1. Y2NBi (space group P4/nmm): r2SCAN mean atomic volume 23.4 Å^3/atom
2. HgScAu (space group P-62m): HISS average DOS within approximately ±0.4 eV of the Fermi level 0.508 states/eV per atom, G_Hill 39.68 GPa, isotropic Young's modulus in the Voigt–Reuss–Hill (VRH) scheme 105.6 GPa, elastic stiffness coefficient c11 180.7 GPa, elastic stiffness coefficient c12 97.14 GPa, elastic stiffness coefficient c13 74.95 GPa
3. WTa8 (space group I4/mmm), +5.4% shear strain between [100] and [001]: MS-PBEl average DOS within approximately ±0.2 eV of the Fermi level 1.212 states/eV per atom
4. CdI2-type VTe2, -0.5% uniaxial strain along [0001]: rev-vdW-DF2 mean atomic volume 24.7 Å^3/atom; vs experiment: unstrained VTe2 (C2/m): volume = 24.47 Å³/atom (diffraction)
5. Al4Co3Rh (space group P4/mmm), +2.25% uniaxial strain along [001]: r2SCAN lattice parameter along the a axis 2.849 Å, unit-cell edge length c 11.69 Å, theoretical density 6.780 g/cm3, mean nearest-neighbour distance 2.476 Å, min. Rh–1NN distance 2.560 Å, longest Rh–neighbour distance in the first coordination sphere 2.992 Å
6. CH6BF4N3 (space group R3m), at 6 GPa: HSE06+D3 volume strain ε_V -17.91 %
7. SnTa2 (space group I4/mmm): PET-OMat-S (machine-learned potential) B_0 159 GPa
8. ZnLiCsS2 (space group I-4m2): HSE06 mean atomic volume 23.4 Å^3/atom
9. ordered Mg0.25Cd0.75TiBi (space group Amm2): PET-OMat-S (machine-learned potential) lowest optical phonon frequency at Γ (imaginary shown as negative) 37.54 1/cm
10. ordered Cd0.375Zn0.625Se0.5Te0.5 (space group R3m), -1.5% uniaxial strain along [0001]: r2SCAN mean atomic volume 27.7 Å^3/atom
11. Ta2Co2Al (space group P4/mbm), -1.5% biaxial strain in the (001) plane: r2SCAN (remark: doubtful) strain energy 5.364 meV per atom
12. TiZr2S3Se3 (space group R3), +1% uniaxial strain along [11-20], other dimensions held: HSE06+D3 computed E_g (direct) 1.487 eV, strain energy 0.765 meV per atom, longitudinal stress in uniaxial tension (+) or compression (−) 1.256 GPa
13. Ba2AuS2Br (space group R-3m): HSE06 computed E_g (direct) 3.884 eV, orientationally averaged effective hole mass (harmonic average) 3.098 mₑ
14. TiP-type HfAs (space group P6_3/mmc): LAK average DOS within approximately ±0.2 eV of the Fermi level 0.285 states/eV per atom
15. Ga4In3P3As4 (space group R3m): r2SCAN mean atomic volume 24.1 Å^3/atom
16. BiSn4In4Sb3 (space group P3m1): r2SCAN average DOS within approximately ±0.4 eV of the Fermi level 0.382 states/eV per atom
17. Ni3AuCu2Sn2 (space group Amm2), +1% uniaxial strain along [001]: r2SCAN average DOS within approximately ±0.2 eV of the Fermi level 0.531 states/eV per atom, strain energy 0.372 meV per atom, longitudinal stress in uniaxial tension (+) or compression (−) 1.035 GPa
18. Ir5GaAl4 (space group P4/mmm), on the lattice of Co5GaAl4: SOGGA computed E_g 0.00 eV
19. Mg4SnSiO8 (space group P3m1), +2% uniaxial strain along [1-100], other dimensions held: rigid-ion Morse (force field) strain energy 1.293 meV per atom, longitudinal stress in uniaxial tension (+) or compression (−) 1.666 GPa
20. hexagonal Na2CO3, -0.5% biaxial strain in the (0001) plane: r2SCAN mean atomic volume 12.0 Å^3/atom; vs experiment: unstrained Na2CO3 (C2/m): volume = 11.56 Å³/atom (295 K, diffraction)
21. cubic perovskite NbSrO3, at 5 GPa: r2SCAN lattice parameter along the a axis 4.005 Å, theoretical density 5.908 g/cm3, mean nearest-neighbour distance 2.168 Å, min. O–1NN distance 2.002 Å, longest O–neighbour distance in the first coordination sphere 2.002 Å, volume strain ε_V -2.470 %; vs experiment: NbSrO3 (cubic perovskite, Pm-3m) at ambient pressure: a = 4.02 Å
22. NaCN (space group R3m): HSE06 mean atomic volume 16.5 Å^3/atom
23. MnPd4Cu3Ni (space group Fmm2), at 6 GPa: PBEsol computed E_g 0.00 eV
24. CoRu3MoTi3 (space group P4mm), +2% biaxial strain in the (100) plane: HSEsol average DOS within approximately ±0.2 eV of the Fermi level 0.282 states/eV per atom, spin polarization ratio near the Fermi energy 12.18 %, maximum spin magnetic moment on a single atom 1.983 Bohr magnetons
25. AlGaSTeSe (space group P1), P1 order with 43% unlike pairs: HSE06 theoretical density 4.135 g/cm3, mean nearest-neighbour distance 2.337 Å, lattice parameter along the a axis 6.916 Å, lattice constant b 8.030 Å, unit-cell edge length c 10.52 Å
26. Zn4RhIrSr2 (space group Amm2): vdW-DF-cx (remark: doubtful: it includes the strain energy of another functional's geometry) formation energy -0.31 eV atom⁻¹
27. Nb6Cr (space group C2/m), +1% biaxial strain in the (010) plane: GFN1-xTB (tight binding) strain energy 1.738 meV per atom, average in-plane stress (tensile positive) 1.298 GPa
28. Zn3Be2S4Te (space group R3m): HSE06 absorption edge at α = 10 μm⁻¹ 4.555 eV, power reflection coefficient at 589 nm 17.63 %, RI at 589 nm 2.447, absorption index k at 589 nm 0.000, RI at 193 nm 3.349, absorption index k at 193 nm 1.744
29. C10H4O2Se4 (space group P-1): rVV10 (remark: doubtful: the cell isn't fully relaxed) formation energy -0.11 eV atom⁻¹
30. VGaO4 (space group P2/c), on the lattice of GaTaO4: SCAN+rVV10 median energy of optical excitations 4.418 eV
31. zinc-blende SrO (space group F-43m): N12 formation energy -2.47 eV atom⁻¹; vs experiment: SrO (Fm-3m): formation enthalpy = -591.3 kJ/mol (298 K)
32. AlScY2O6 (space group R-3): TPSS effective mass of electrons 0.84 mₑ